First-principles data

With GGA-PBEsol, we obtain for Suzuki phase Li6MgF8 (+2% isotropic strain within the (110) plane) a density of 2.582 g/cm³, a mean distance to the nearest neighbour of 2.004 Å, a shortest distance from F to its first shell of neighbours of 1.946 Å, a longest distance from F to its first shell of neighbours of 2.096 Å and a strain normal to the (110) plane of -0.905 %.
With PET-OMAD-S (machine-learned potential), we obtain for rhombohedral Ti4NbN5 in R-3m a lowest optical phonon at the zone centre (negative if imaginary) of 121.9 cm⁻¹.
With r2SCAN+rVV10, we obtain for SbTaCl8 in P2 (remark: doubtful: it includes the strain energy of another functional's geometry) a formation energy of -1.4 eV/atom.
Calculations on LiW2O4 in Fd-3m (at 9 GPa) with PET-OMAD-S (machine-learned potential) yield a volume of 10 Å³/atom.
With r2SCAN+D3(BJ), we obtain for NbPtSe4 in P2/m (at 8 GPa) a calculated band gap of 0.0 eV.
Calculations on RuNi in P4/mmm with PW91 yield a formation energy of 0.1 eV/atom.
Calculations on trigonal K4Ga4SSe7 in P3m1 with r²SCAN (remark: doubtful: it includes the strain energy of another functional's geometry) yield a formation energy of -0.1 eV/atom.
Calculations on AuAlSe2 in P-3m1 with DFT-LDA yield a formation energy of -0.3 eV/atom.
With GGA-PBE, we obtain for orthorhombic NiCu3 in Pmmm (-3.6% isotropic strain within the (001) plane) a longest distance from Cu to its first shell of neighbours of 2.709 Å and a strain normal to the (001) plane of 4.008 %.
Calculations on tetragonal TaVSe5 in I4mm (at 1 GPa) with GGA-PBEsol yield a volume of 35 Å³/atom.
With HSE, we obtain for a sheet of Cd2AsBr a calculated smallest direct gap of 0.628 eV.
Calculations on orthorhombic FeCo2Ni4Au in Pmm2 (-1% isotropic strain within the (100) plane) with MACE-MPA-0 (machine-learned potential) yield a volume of 12 Å³/atom.
With r²SCAN, we obtain for half-Heusler GdPtSb (remark: without LO-TO splitting) a highest zone-center phonon of 151 cm-1.
Calculations on CdZn3S3Se in P3m1 with PET-OMat-S (machine-learned potential) yield an elastic constant C44 of 23.17 GPa, a Poisson's ratio (Hill average) of 0.306, a longitudinal speed of sound in a polycrystal of 4.632 km/s, a transverse speed of sound in a polycrystal of 2.451 km/s and an elastic Debye temperature of 289.0 K.
Calculations on orthorhombic Sn5ZnO6 in Pmm2 (uniaxial strain ∥ [010]: +2%) with GLLB-SC yield an electron effective mass of 0.42 m_e.
Calculations on Li2CdSnS4 in Pmn21 with r²SCAN yield a static dielectric constant of 8.
Calculations on monoclinic MgSnGe2O7 in C2 with GGA-PBEsol yield a calculated band gap of 2.6 eV.
Calculations on orthorhombic Sn6S5Se in Amm2 (-3% isotropic strain within the (001) plane) with DFT-LDA yield a volume of 22 Å³/atom.
With GGA-PBEsol, we obtain for α-Li3N (-3% isotropic strain within the (10-10) plane) a lattice constant c of 3.734 Å, a density of 1.401 g/cm³, a mean distance to the nearest neighbour of 1.951 Å, a shortest distance from N to its first shell of neighbours of 1.867 Å, a longest distance from N to its first shell of neighbours of 2.120 Å and a strain normal to the (10-10) plane of 1.023 %. Experiment gives unstrained Li3N (alpha, hexagonal, P6/mmm) a = 3.651, c = 3.872 Å (300 K, powder XRD). Experiment gives unstrained Li3N (hexagonal, P6/mmm) a density of 1.27 g/cm³ (298 K).
With PET-OMAD-S+D3(BJ) (machine-learned potential), we obtain for trigonal Mg2CdZnS4 in P3m1 a formation energy of -1.1 eV/atom.
Calculations on monoclinic WMo3O12 in Pm (+2.4% isotropic strain within the (001) plane) with DFT-LDA yield a calculated smallest direct gap of 2.461 eV.
Calculations on rhombohedral FeAuNi2 in R-3m with GGA-PBE yield a density of states within about 0.2 eV of the Fermi level of 0.896 states/eV per atom, a mean Fermi velocity of 3.708 10⁵ m/s, a spin polarisation near the Fermi level of -63.58 % and a largest spin moment on one atom of 2.751 μB.
Calculations on orthorhombic ZrGeO4 in Cmmm with GGA-PBE yield a lowest optical phonon at the zone centre (negative if imaginary) of 131.8 cm⁻¹, a mean electronic relative permittivity of 4.968 and a long-wavelength refractive index (mean over directions) of 2.229.
With revPBE, we obtain for trigonal Sc2InN3 in P-3m1 a volume of 12 Å³/atom.